Calculated properties

| Crystal | Space group | System | Theory | Calculated VBM–CBM gap [eV] | experimental value |
|---|---|---|---|---|---|
| ScPb2TaO6 | Amm2 | - | HSE03 | 3.69 | - |
| Ge2 Sn1 Te3 | P-3m1 | +1.5% strain applied along the [11-20] axis | r²SCAN | 0.00 | - |
| MnFePd6 | P4/mmm | on the lattice of MnFeNi6 | optB86b-vdW | 0.00 | - |
| diamond cubic Si | Fd-3m | - | r²SCAN+SOC | 0.76 | band gap = 1.1 eV (bulk) |
| Al1 As1 In1 P1 | Pmm2 | - | GW (G0W0@PBE) | 1.40 | - |
| beta-quartz GeO₂ | - | - | HSE06@PBE | 4.83 | GeO2 (rutile, P42/mnm): band gap = 4.6 eV |
| I6 Pb1 Sn1 | R3 | - | PBE0@PBE | 2.04 | - |
| O4 Si1 Ti1 | Cmmm | - | GW (G0W0@PBE) | 2.79 | - |
| Mo2 Se1 Te3 | P3m1 | - | PBEsol | 0.42 | - |
| Cd1 Mn1 Te2 | Cm | +3.6% strain applied along the [010] axis | r²SCAN | 1.63 | unstrained Cd1 Mn1 Te2 (alloy, F-43m): band gap = 2.2 eV (293 K, optical absorption edge) |
| La2ScAlO6 | P4/mmm | at 4.5 GPa | r²SCANh | 4.22 | - |
| SnSi3O8 | P2/m | +1.5% uniaxial strain along [001], other dimensions held | vdW-DF | 2.83 | - |